{"compound": "Li2YAlO4", "space_group": "I-42m", "method": "mBJ", "theoretical band gap [eV]": 6.45}
{"compound": "CdZn3Te4", "space_group": "R3m", "method": "BEEF-vdW", "theoretical band gap [eV]": 0.67}
{"compound": "triclinic ordered Ba0.5Sr0.5Pd2Sn2", "space_group": "P-1", "method": "DFT-HSE06", "theoretical band gap [eV]": 0.00}
{"compound": "rhombohedral CsAcTeSe", "space_group": "R3m", "method": "HISS", "theoretical band gap [eV]": 2.97}
{"compound": "orthorhombic ordered In0.5Ga0.5Pd", "space_group": "Cmcm", "method": "DFT-HSE06", "theoretical band gap [eV]": 0.00}
{"compound": "tetragonal ordered TiPtSn0.5Si0.5", "space_group": "P-4m2", "system": "constrained to the Ti2Pt2GeSi lattice", "method": "mTASK", "theoretical band gap [eV]": 1.37}
{"compound": "Au4CuGa", "space_group": "Cmmm", "method": "DFT-HSE06", "theoretical band gap [eV]": 0.00}
{"compound": "rhombohedral AlNi", "space_group": "R-3m", "method": "HISS", "theoretical band gap [eV]": 0.00, "experiment": "AlNi (CsCl structure, Pm-3m): band gap = 0 eV (metallic, no gap)"}
{"compound": "monoclinic Zr2CoSi2", "space_group": "C2/m", "system": "-3% [100] uniaxial strain", "method": "DFT-HSE06", "theoretical band gap [eV]": 0.00}
{"compound": "monoclinic Sr2MnZnO2Te2", "space_group": "Cm", "method": "DFT-HSE06", "theoretical band gap [eV]": 2.59}
{"compound": "trigonal CaRuNiO6", "space_group": "P312", "method": "DFT-HSE06", "remark": "doubtful: the run may have ended in a false, metastable or unconverged electronic or spin state", "theoretical band gap [eV]": 0.00}
{"compound": "BaMg2O3", "space_group": "Immm", "system": "+0.8% biaxial strain in the (100) plane", "method": "PBE0", "theoretical band gap [eV]": 5.43}
{"compound": "orthorhombic KTlSSe", "space_group": "I2_12_12_1", "method": "DFT-HSE06", "theoretical band gap [eV]": 1.58}
{"compound": "orthorhombic In3BP4", "space_group": "Pmm2", "method": "DFT-HSE06", "theoretical band gap [eV]": 1.10}
{"compound": "cubic RhAsS", "space_group": "P2_13", "method": "DFT-r2SCAN", "theoretical band gap [eV]": 1.42, "experiment": "RhAsS (phase not stated): band gap = 1.2 eV"}
{"compound": "trigonal ordered Ga2.5Al0.5N2P", "space_group": "P3m1", "method": "DFT-r2SCAN", "theoretical band gap [eV]": 0.00}
{"compound": "InGaS3", "space_group": "Cmc21", "method": "HSE06+D3(BJ)", "theoretical band gap [eV]": 2.86, "experiment": "InGaS3 (P61): band gap = 2.73 eV (imaging spectroscopic ellipsometry)"}
{"compound": "cubic MgZrRu4", "space_group": "F-43m", "system": "constrained to the MgZrCo4 lattice", "method": "DFT-r2SCAN", "theoretical band gap [eV]": 0.00}
{"compound": "BaNi2Ge2", "space_group": "Fmmm", "method": "BEEF-vdW", "theoretical band gap [eV]": 0.00}
{"compound": "cubic TiRh7", "space_group": "Fm-3m", "system": "+2% (001) biaxial strain", "method": "HSEsol", "theoretical band gap [eV]": 0.00}
{"compound": "orthorhombic ordered Hf0.5Zr0.25Ti0.25O2", "space_group": "Cmm2", "system": "(001) biaxial strain, ε_∥ = +2.4%, ε_⊥ = 0", "method": "DFT-r2SCAN", "theoretical band gap [eV]": 2.88}
{"compound": "tetragonal ordered PbS0.2Se0.6Te0.2", "space_group": "I4mm", "system": "-2.25% [001] uniaxial strain", "method": "DFT-HSE06", "theoretical band gap [eV]": 0.67}
{"compound": "tetragonal MgFePt2", "space_group": "P4/mmm", "system": "+0.5% (001) biaxial strain", "method": "DFT-HSE06", "theoretical band gap [eV]": 0.00}
{"compound": "tetragonal indium orthoarsenate (InAsO4)", "space_group": "I-4", "method": "DFT (LDA)", "theoretical band gap [eV]": 2.84}